Thermal expansion at 300 K, by material and method

O3-type NaCoO2: calculated: PBEsol 10.01 10⁻⁶/K; LDA 9.256 10⁻⁶/K; PET-OMAD-S (machine-learned potential) 8.71 10⁻⁶/K | lab: 9.8 10⁻⁶/K (O3-type layered, powder, in the basal plane, 300 K, temperature-dependent synchrotron XRD)
brookite TiO2 (Pbca): calculated: r²SCAN 6.1 10⁻⁶/K | lab: 11 10⁻⁶/K (brookite, polycrystal)
Cu3Au-type Pd3Sn: calculated: PET-OMAD-S (machine-learned potential) 12.89 10⁻⁶/K; PBEsol 12.03 10⁻⁶/K; r²SCAN 13.51 10⁻⁶/K | lab: 12.8 10⁻⁶/K (293 K)
Nb2SnC MAX phase (P63/mmc): calculated: PBEsol, fully quasi-harmonic 7.2 10⁻⁶/K; PET-OMAD, quasi-harmonic to first order (on a structure that the potential relaxed and DFT didn't), by a learned potential 7.7 10⁻⁶/K; r²SCAN 7.6 10⁻⁶/K | lab: 9.3 10⁻⁶/K (average over a and c axes, high-temperature diffraction); 7.8 10⁻⁶/K (211 MAX phase, polycrystal, dilatometry)
Rh (Fm-3m): calculated: PBE 8.768 10⁻⁶/K; PBEsol 7.691 10⁻⁶/K; LDA 7.264 10⁻⁶/K | lab: 8.5 10⁻⁶/K (fcc, 293 to 373 K); 8.4 10⁻⁶/K (fcc)
chalcopyrite ZnSiP2 (I-42d): calculated: r²SCAN 5.4 10⁻⁶/K; r2SCAN, quasi-harmonic to first order 5.3 10⁻⁶/K; a learned potential, quasi-harmonic to first order, on a structure that the potential relaxed and DFT didn't 4.6 10⁻⁶/K | lab: 4.4 10⁻⁶/K (chalcopyrite, polycrystal, 298 K)
B1 PbS: calculated: LDA 16.52 10⁻⁶/K; PET-OMAD-S (machine-learned potential) 22.42 10⁻⁶/K; PBEsol 19.78 10⁻⁶/K | lab: 20 10⁻⁶/K (298 K)
tetragonal CaWO4: calculated: PBEsol 10.65 10⁻⁶/K; r²SCAN 10.57 10⁻⁶/K; r2SCAN+U, quasi-harmonic to first order 11.9 10⁻⁶/K | lab: 14.1 10⁻⁶/K (scheelite, polycrystal, 298 to 1123 K, dilatometry)